crystal	space group	system	functional	remark	result	expt.
trigonal BaSi2	P-3m1	-	LDA (VWN)+SOC	-	near-Fermi-level density of states (DOS, window half-width ≈ 0.2 eV) 0.328 states/eV per atom; average Fermi velocity 5.464 10⁵ m/s	-
tetragonal ScZr4TiSn4	P4/m	-	r2SCAN meta-GGA	-	bulk modulus B 106 GPa	-
tetragonal Hf4MnFe3	P4/mmm	-	HSE06 hybrid DFT	-	magnetic moment per atom 0.1 μB/atom	-
tetragonal ordered Ba0.75Ca0.25Se	P4/mmm	-	DFT (PBEsol)	-	lowest ω_opt(Γ) (< 0 if imaginary) 37.85 1/cm	-
orthorhombic Cs2Li2NiPdSe4	Pmm2	-	BLYP	doubtful: it includes the strain energy of another functional's geometry	ΔHf -0.8 eV per atom	-
Li2InBiCl6	R-3	-	r2SCAN meta-GGA	-	volume per atom 29 Å³ per atom	-
tetragonal Nb4VRh5	P4/mmm	-	SevenNet-l3i5 (machine-learned potential)	-	volume per atom 16 Å³ per atom	-
MnPt6Ni5	Immm	-	r2SCAN meta-GGA	-	mass per unit volume 15.67 g/cm3; avg. NN distance rNN 2.622 Å; lattice parameter a 3.854 Å; lattice parameter b 7.240 Å; unit-cell parameter c 11.53 Å; mean Mn-site bond distance (CN = 12) 2.686 Å	-
natrochalcite-type RbH3Cu2S2O10	-	-	DFT (PBEsol)	not the ground state	direction-averaged hole mass mh (harmonic mean) 3.282 m_0; largest atomic spin magnetic moment 0.649 μ_B	-
rhombohedral IrCu6	R-3m	under uniaxial strain of +0.5% in the [0001] direction	DFT (PBEsol)	-	volume per atom 12 Å³ per atom	-
monoclinic AgCu2In5	Cm	-	DFT (PBEsol)	-	volume per atom 20 Å³ per atom	-
Ag7Au	C2/m	-	WC	-	near-Fermi-level density of states (DOS, window half-width ≈ 0.2 eV) 0.249 states/eV per atom	-
WZ InP	-	(10-10) in-plane biaxial strain of -2.4%	r2SCAN meta-GGA	-	volume per atom 25 Å³ per atom	unstrained InP (F-43m): volume 25.41 Å³/atom (diffraction)
cubic perovskite TlNiF3	Pm-3m	(110) in-plane biaxial strain of -1%	r²SCAN+rVV10	doubtful: the result may have an error that comes from the set-up or the analysis	largest atomic spin magnetic moment 1.736 μ_B	-
Ti3Se	Cmcm	-	MACE-MPA-0 (machine-learned potential)	without LO-TO splitting	highest optical phonon frequency at Γ 232 1/cm	-
monoclinic ZrWSe4	P2/m	-	rVV10	-	near-Fermi-level density of states (DOS, window half-width ≈ 0.2 eV) 0.589 states/eV per atom; shear modulus (VRH average) 26.47 GPa; Young's modulus E in the Hill approximation 65.41 GPa; ν_VRH 0.236	-
tetragonal Mg4MnSe4Te	I-4	-	PBEsol+DMFT	-	maximum long-time d-shell magnetic moment in the paramagnetic phase 4.809 μ_B; max. d-shell μ_inst 4.829 μ_B	-
In2AlN2As	P3m1	+2% biaxial strain in the (0001) plane	PBEsol+D3(BJ)	-	calculated energy gap 0.0 eV	-
monoclinic ordered Ge0.5Sn0.5Te0.25S0.25Se0.5	Cm	at 0.5 gigapascals	rev-vdW-DF2	-	volume per atom 26 Å³ per atom	-
Ba3SrNb2O9	P-3m1	+2.25% shear strain between [0001] and [11-20]	r2SCAN meta-GGA	-	avg. NN distance rNN 2.165 Å; minimum first-shell distance around Nb 1.887 Å; first-shell Nb bond distance (max.) 1.901 Å	-
trigonal VTi2Si2C5	P3m1	-	r2SCAN meta-GGA	-	volume per atom 12 Å³ per atom	-
Sc4SbS3	I4/mmm	-	MACE-MPA-0 (machine-learned potential)	-	lowest ω_opt(Γ) (< 0 if imaginary) 54.75 1/cm	-
hexagonal Mg3RuPd2Sn3	P-62m	-	PET-OMAD-S (machine-learned potential)	-	volume per atom 18 Å³ per atom	-
trigonal Mn2GeBr6	P-31c	-	r²SCAN+rVV10	-	magnetic moment per atom 1.1 μB/atom	-